## Sc3TlN2 in No. 194
HSE06 results
calculated VBM–CBM gap: 0.0 eV

## CaAl2Si2-type Mg2BaAs2
HSE06 results
calculated VBM–CBM gap: 1.7 eV

## CdAg2SiTe3S in No. 8
G0W0 with spin-orbit coupling results
calculated VBM–CBM gap: 1.3 eV

## potassium hydrosulfide in No. 11
HSE06 results
calculated VBM–CBM gap: 4.5 eV

## MgCa3Se4 in No. 123
G0W0 with spin-orbit coupling results
calculated VBM–CBM gap: 3.8 eV

## Ba8HfTi7O24 in I4/mmm
r2SCAN results
calculated VBM–CBM gap: 2.2 eV

## GaHg2AgTe4 in No. 121
HSE06 results
calculated VBM–CBM gap: 0.6 eV

## K3Ta(O2)4 in I-42m
r2SCAN+rVV10 results
calculated VBM–CBM gap: 4.0 eV

## ordered Cd0.25Zn0.75O in No. 156
HSE06 results
calculated VBM–CBM gap: 1.8 eV
measured: Cd0.25Zn0.75O (alloy, P63mc): band gap = 2.46 eV (film, near-band-edge luminescence)

## zirconium trisulfide in No. 11
vdW-DF3-opt2 results
calculated VBM–CBM gap: 1.0 eV
measured: optical gap = 2.17 eV (monoclinic, single crystal, optical transmission)

## AgLa3SiS7 in No. 173
HSE06 results
calculated VBM–CBM gap: 2.8 eV

## Ga15ScTe8Se32 in No. 82
HSEsol results
calculated VBM–CBM gap: 2.2 eV